Computed values

Task: estimate the DFT (PBEsol) result for RuIr (P4/mmm).
Answer: DOS within ~0.2 eV of E_F 0.886 states/eV per atom, average Fermi velocity 7.064 10⁵ m/s, G_VRH 245.8 GPa, E_Hill 604.3 GPa, elastic modulus C11 738.9 GPa and elastic modulus C12 135.7 GPa

Task: estimate the DFT (PBE) result for beta1-Cu3Al (Fm-3m) (+2.4% biaxial strain in the (001) plane).
Answer: DOS within ~0.2 eV of E_F 0.263 states/eV per atom and average Fermi velocity 11.85 10⁵ m/s

Task: estimate the SCAN result for Pd2Si (P-62m).
Answer: DOS within ~0.2 eV of E_F 0.213 states/eV per atom

Q: What does r2SCAN meta-GGA give for PdPtSn2 (P-3m1)?
A: The DOS within ~0.2 eV of E_F is 0.394 states/eV per atom, the average Fermi velocity is 9.236 10⁵ m/s, the G_VRH is 39.49 GPa, the E_Hill is 107.5 GPa, the elastic modulus C11 is 161.5 GPa and the elastic modulus C12 is 120.8 GPa.

Q: What does DFT (PBE) give for Ti (Fm-3m) (at 4 GPa)?
A: The DOS within ~0.2 eV of E_F is 1.657 states/eV per atom, the average Fermi velocity is 3.527 10⁵ m/s, the orientationally averaged unscreened plasma frequency is 5.985 eV and the ρ_0λ averaged over transport directions is 5.288 10⁻¹⁶ Ω m².
When Ti (P63/mmc) at ambient pressure is measured, the plasma energy is 2.52 eV (Drude fit by eye to infrared optical constants).

Task: estimate the optB88-vdW result for L10 TiAl (+3% biaxial strain in the (001) plane, other dimensions held).
Answer: DOS within ~0.2 eV of E_F 0.945 states/eV per atom, average Fermi velocity 3.524 10⁵ m/s, orientationally averaged unscreened plasma frequency 4.563 eV, in-plane Drude plasma frequency 4.764 eV, Drude plasma energy ħω_p along the c axis 4.132 eV and ρ_0λ averaged over transport directions 9.442 10⁻¹⁶ Ω m²

Task: estimate the DFT-LDA result for YGa2 (P6/mmm) (-0.75% biaxial strain in the (11-20) plane) (remark: doubtful: the average over energy may be far from the value at the Fermi level itself, and can even change the other way).
Answer: DOS within ~0.2 eV of E_F 0.410 states/eV per atom

Task: estimate the DFT (PBE) result for rock-salt ZrN.
Answer: DOS within ~0.2 eV of E_F 0.339 states/eV per atom and average Fermi velocity 10.06 10⁵ m/s